First-principles data

At the r2SCAN level, LaAcGa2O6 [R32] (remark: without LO-TO splitting) shows a highest phonon wavenumber at q = 0 (without LO–TO splitting) of 716 cm^-1.
According to r2SCAN, pseudobrookite-type Sc$_2$TiO$_5$ (remark: without LO-TO splitting) has a highest phonon wavenumber at q = 0 (without LO–TO splitting) of 780 cm^-1.
At the r2SCAN level, Ba$_2$Bi$_2$O$_5$ [Pbam] (remark: without LO-TO splitting) shows a highest phonon wavenumber at q = 0 (without LO–TO splitting) of 588 cm^-1.
According to PBEsol, brannerite-type ZnV$_2$O$_6$ (remark: without LO-TO splitting) has a highest phonon wavenumber at q = 0 (without LO–TO splitting) of 920 cm^-1. As measured, ZnV2O6 (C2/m) has a highest zone-centre phonon of 914 cm⁻¹ (powder, Raman).
According to r2SCAN, BaSi$_2$B$_2$O$_8$ [P$\bar{3}$] (remark: without LO-TO splitting) has a highest phonon wavenumber at q = 0 (without LO–TO splitting) of 1298 cm^-1.
According to r2SCAN, Li4BN2Cl [P4/mmm] (remark: without LO-TO splitting) has a highest phonon wavenumber at q = 0 (without LO–TO splitting) of 1743 cm^-1.
At the r2SCAN+rVV10 level, LuScW$_2$N$_6$ [Cm] (remark: without LO-TO splitting) shows a highest phonon wavenumber at q = 0 (without LO–TO splitting) of 971 cm^-1.
At the r2SCAN level, NaLiCrO4 [Imma] (remark: without LO-TO splitting) shows a highest phonon wavenumber at q = 0 (without LO–TO splitting) of 917 cm^-1.
At the HSE06 level, LiZnSb [F-43m] (remark: without LO-TO splitting) shows a highest phonon wavenumber at q = 0 (without LO–TO splitting) of 285 cm^-1.
At the r2SCAN level, KTaMo$_2$O$_9$ [Cm] (remark: without LO-TO splitting) shows a highest phonon wavenumber at q = 0 (without LO–TO splitting) of 963 cm^-1.
According to r2SCAN+rVV10, HgSbS3 [P-1] (remark: without LO-TO splitting) has a highest phonon wavenumber at q = 0 (without LO–TO splitting) of 492 cm^-1.
According to r2SCAN, Rb$_2$Ti$_2$O$_5$ [C2/m] (remark: without LO-TO splitting) has a highest phonon wavenumber at q = 0 (without LO–TO splitting) of 896 cm^-1.
According to r2SCAN, ZnHfF$_6$ [Fm$\bar{3}$m] (remark: without LO-TO splitting) has a highest phonon wavenumber at q = 0 (without LO–TO splitting) of 676 cm^-1.
According to r2SCAN+rVV10, KLaS$_2$ [P6$_3$/mmc] (remark: without LO-TO splitting) has a highest phonon wavenumber at q = 0 (without LO–TO splitting) of 277 cm^-1.
According to r2SCAN+rVV10, PbI$_2$ [I4$_1$/amd] (remark: without LO-TO splitting) has a highest phonon wavenumber at q = 0 (without LO–TO splitting) of 84 cm^-1. When PbI2 (P-3m1) is measured, the highest zone-centre phonon is 93.97 cm⁻¹ (film, Raman spectroscopy).
At the HSE06 level, perovskite-type RbNbO3 [Amm2] (remark: without LO-TO splitting) shows a highest phonon wavenumber at q = 0 (without LO–TO splitting) of 693 cm^-1.
At the HSE06 level, Cs$_2$SiF$_6$ [Fm$\bar{3}$m] (remark: without LO-TO splitting) shows a highest phonon wavenumber at q = 0 (without LO–TO splitting) of 722 cm^-1. As measured, it has a highest zone-centre phonon of 723 cm⁻¹ (powder, infrared absorption in Nujol mull).
According to r2SCAN, CdGeN$_2$ [I$\bar{4}$2d] (remark: without LO-TO splitting) has a highest phonon wavenumber at q = 0 (without LO–TO splitting) of 785 cm^-1.
At the r2SCAN level, Zn(N$_3$)$_2$ [I$\bar{4}$2d] (remark: without LO-TO splitting) shows a highest phonon wavenumber at q = 0 (without LO–TO splitting) of 2308 cm^-1.
According to r2SCAN, KCuThS$_3$ [Cmcm] (remark: without LO-TO splitting) has a highest phonon wavenumber at q = 0 (without LO–TO splitting) of 335 cm^-1.
At the r2SCAN level, RbVB$_2$O$_6$ [Pna2$_1$] (remark: without LO-TO splitting) shows a highest phonon wavenumber at q = 0 (without LO–TO splitting) of 1501 cm^-1.
At the r2SCAN level, LaAlO$_3$ [Imma] (remark: without LO-TO splitting) shows a highest phonon wavenumber at q = 0 (without LO–TO splitting) of 767 cm^-1.
According to r2SCAN, HfTi$_2$S$_6$ [P2$_1$/m] (remark: without LO-TO splitting) has a highest phonon wavenumber at q = 0 (without LO–TO splitting) of 372 cm^-1.
According to r2SCAN+rVV10, h-BN [P63/mmc] (remark: without LO-TO splitting) has a highest phonon wavenumber at q = 0 (without LO–TO splitting) of 1371 cm^-1. When it is measured, the highest zone-centre phonon is 1367 cm⁻¹ (hexagonal, AA' stacking, infrared spectroscopy).